[PBE] HfGe₄SiN₈ (C2/m), uniaxial strain ε = -2.25% along [001]: calculated band gap = 1.00 eV
[PBE+D4] low quartz (silicon(IV) oxide), under biaxial strain of +0.75% in the (0001) plane: calculated band gap = 5.54 eV; vs experimental value: unstrained SiO2 (quartz, P3121): band gap = 9.0 eV (approximate)
[HSE06] AlN (Fm-3m), +1.6% biaxial strain in the (111) plane: calculated band gap = 5.71 eV; vs experimental value: unstrained AlN (hexagonal, P63mc): band gap = 6.0 eV
[r2SCAN+D3(BJ)] anti-CdCl2-type dicesium oxide: calculated band gap = 1.53 eV; vs experimental value: band gap = 2.1 eV (n-type, approximate)
[LDA] HgZnTe2 (P3m1) (remark: doubtful: the gap is so narrow that the bands may be crossed or inverted): calculated band gap = 0.14 eV
[rSCAN] B₂NP (R3m): calculated band gap = 0.36 eV
[GW (G0W0 from PBE)] zinc-blende indium monophosphide, +2.4% strain along the [001] axis, no transverse cell relaxation: calculated band gap = 0.97 eV; vs experimental value: unstrained InP (zincblende, F-43m): band gap = 1.29 eV (300 K)
[HSE06@PBE] BiSbSe3, sheet: calculated band gap = 1.13 eV
[HSEsol] GaAl₂Sb₃ (P3̄m1): calculated band gap = 0.00 eV
[rVV10] ScPbPI2 (P-6m2): calculated band gap = 0.59 eV
[HSE06@PBE] zinc-blende aluminum monophosphide, under biaxial strain of -2% in the (110) plane: calculated band gap = 2.06 eV; vs experimental value: unstrained AlP (zincblende, F-43m): band gap = 2.45 eV (298 K, indirect)
[PBE0] Ba₃SnTi₂O₉ (P4/mmm): calculated band gap = 3.82 eV
[GW (G0W0 from PBE)] zinc-blende carborundum, under biaxial strain of +1% in the (111) plane: calculated band gap = 2.06 eV; vs experimental value: unstrained SiC (beta, F-43m): band gap = 2.4 eV
[PBEsol] Ga₃B₃N₅As (Cm): calculated band gap = 0.57 eV
[optB86b-vdW] RhSi (P21/c), -2.4% uniaxial strain along [001]: calculated band gap = 0.00 eV
[SCAN] ordered Na₀.₅Li₀.₅S (P6₃/mmc), uniaxial strain ε = -0.8% along [11̄00]: calculated band gap = 1.27 eV
[LAK] Hf3Zr3AlGe (R-3): calculated band gap = 0.00 eV
[PBEsol] LuGe₂TaO₆ (P4/mmm) (remark: doubtful: the gap is so narrow that the bands may be crossed or inverted): calculated band gap = 0.12 eV
[GW (G0W0 from PBE)] CaCdZn₂O₄ (Amm2), under biaxial strain of +1.5% in the (010) plane: calculated band gap = 1.65 eV
[HSE06@PBE] ReO3-type aluminium trifluoride, (111) biaxial strain, ε∥ = +1.5%, ε⊥ = 0: calculated band gap = 9.74 eV; vs experimental value: unstrained AlF3 (R-3c): band gap = 11.0 eV (approximate value)
[HSE06] antifluorite disodium telluride: calculated band gap = 2.80 eV
[HSE06] Bi2Sb2SeTe5, sheet: calculated band gap = 1.17 eV
[PBE+D3(BJ)] AuInCl4 (R-3m): calculated band gap = 0.00 eV
[PBEsol] Ba3ZrRu2O9 (P4/mmm): calculated band gap = 0.00 eV
[PBEsol] α-NaFeO2-type SrHfN₂ (R3̄m): calculated band gap = 0.17 eV
[LDA] NbSnSe₄, 2D form: calculated band gap = 0.00 eV
[LDA] ordered In₀.₈Ga₀.₂As₀.₂Sb₀.₈ (R3̄m), at 1 gigapascals: calculated band gap = 0.00 eV
[HSE06@PBE] WMoTe4, sheet, +0.8% biaxial strain in its plane (remark: doubtful: the k-points may have missed a band edge, or a crossing of bands): calculated band gap = 1.44 eV
[HSE06@PBE] CdSnO₂ (Cmc2₁): calculated band gap = 0.86 eV
[PBEsol] CdMnTe₂ (Cm): calculated band gap = 0.93 eV; vs experimental value: CdMnTe2 (alloy, F-43m): band gap = 2.1 eV (293 K, optical absorption edge)
[HSE06@PBE] CaAl₂HfO₆ (P4/mmm), constrained to the SrAl₂HfO₆ lattice: calculated band gap = 3.92 eV
[HSEsol] ordered In₀.₅Ga₀.₂₅Al₀.₂₅As (Cm): calculated band gap = 0.71 eV